Computed values

According to AM05, InSn [P63/mmc] has a volume of 29 Å³/atom. At the DFT-PBE level, Mg4YNbO8 [I-4] shows a volume of 15 Å³/atom. According to DFT-PBEsol, GaAlInN3 [P3m1] has a volume of 10 Å³/atom. At the rev-vdW-DF2 level, Sr2NbTiO6 [P4/mmm] (+3% biaxial strain in the (100) plane) shows a volume of 13 Å³/atom. According to PET-OMat-S (machine-learned potential), IrCoNi2Si4 [Pm] (-1.2% biaxial strain parallel to (001)) has a volume of 13 Å³/atom. According to DFT-PBEsol, Na4TeO5 [P-1] (+3.6% biaxial strain parallel to (001)) has a volume of 13 Å³/atom. When unstrained Na4TeO5 (P-1) is measured, the volume is 11.88 Å³/atom (diffraction). According to PBEsol+D3(BJ), Hg2PI [P3m1] has a volume of 30 Å³/atom. At the DFT-PBEsol level, V2W3 [C2/m] (+1.2% axial strain in the [001] direction) shows a volume of 15 Å³/atom. At the DFT-r2SCAN level, Nb2WMo [P2/m] (-3.6% biaxial strain in the (100) plane) shows a volume of 16 Å³/atom. According to DFT-PBE, Rb3Cl2Br [P-3m1] has a volume of 34 Å³/atom. At the SevenNet-0+D3(BJ) (machine-learned potential) level, Al5InAs3P3 [P1] shows a volume of 22 Å³/atom. At the optB88-vdW level, BaAuInAs2 [P3m1] shows a volume of 29 Å³/atom. At the SevenNet-0+D3(BJ) (machine-learned potential) level, CuSe2O5 [C2/c] (+0.75% biaxial strain in the (010) plane) (remark: not the ground state) shows a volume of 14 Å³/atom. Measurements on unstrained CuSe2O5 (C2/c) find a volume of 13.97 Å³/atom (292 K, diffraction). According to CHGNet 0.3.0 (machine-learned potential), PbFCl-type BaFI (-0.8% axial strain in the [100] direction) has a volume of 31 Å³/atom. Measurements on unstrained BaFI (P4/nmm) find a volume of 28.74 Å³/atom (diffraction). At the r2SCAN+D3(BJ) level, Na2S [P42/mnm] shows a volume of 26 Å³/atom. When Na2S (Fm-3m) is measured, the volume is 23.39 Å³/atom (diffraction). At the PET-OMat-S (machine-learned potential) level, rock-salt TiC [Fm-3m] (+0.75% biaxial strain parallel to (001)) shows a volume of 10 Å³/atom. As measured, unstrained TiC (Fm-3m) has a volume of 10.13 Å³/atom (diffraction). At the PET-OMAD-S (machine-learned potential) level, defect chalcopyrite ZnGa2S4 (-1% axial strain in the [100] direction) shows a volume of 20 Å³/atom. According to DFT-r2SCAN, SnGe2SeTe2 [P-3m1] has a volume of 27 Å³/atom. According to PET-OMat-S (machine-learned potential), ordered Hf0.5Ti0.5WO4 [Pmmm] (remark: doubtful: it relaxed to a cell whose proportions differ from the given one's by over 8%) has a volume of 12 Å³/atom. At the PBE+D3(BJ) level, AuBiAsBr [R3m] shows a volume of 31 Å³/atom. According to SevenNet-l3i5 (machine-learned potential), ordered SnS0.75Se0.25 [C2/m] has a volume of 26 Å³/atom. At the GFN1-xTB (tight binding) level, Sn2Si [P3m1] shows a volume of 30 Å³/atom. According to DFT-PBEsol, PtS2 [Fd-3m] has a volume of 20 Å³/atom. In experiments on PtS2 (P-3m1), the volume is 18.26 Å³/atom (diffraction). At the PBE+D3(BJ) level, Ti2CS2 [I4/mmm] (-0.5% biaxial strain in the (001) plane) shows a volume of 17 Å³/atom. According to PET-OMat-S (machine-learned potential), wurtzite CdTe [P63mc] (at 2 GPa) has a volume of 35 Å³/atom. Experimentally, CdTe (F-43m) at ambient pressure has a volume of 34.01 Å³/atom (diffraction). At the PBE+D3 level, beta-InSe [P6_3/mmc] shows a volume of 30 Å³/atom. According to LAK, zinc-blende AlN has a volume of 11 Å³/atom. Experimentally, AlN (P63mc) has a volume of 10.43 Å³/atom (diffraction). At the GFN1-xTB (tight binding) level, Cu5FBr4 [I4/mmm] shows a volume of 20 Å³/atom. At the PET-MAD-S 1.6+D3(BJ) (machine-learned potential) level, BiSb3SeTe5 [R3m] (+1.5% uniaxial strain along [001]) shows a volume of 33 Å³/atom. According to MACE-MPA-0 (machine-learned potential), TiVO4 [P2_1/m] has a volume of 17 Å³/atom. At the PET-OMAD-S (machine-learned potential) level, ordered Ga0.5Al0.5N [P4/mmm] (-1% axial strain in the [001] direction) shows a volume of 9 Å³/atom. According to PBE+U, TmEu2Ir3Ga8 [Immm] has a volume of 19 Å³/atom.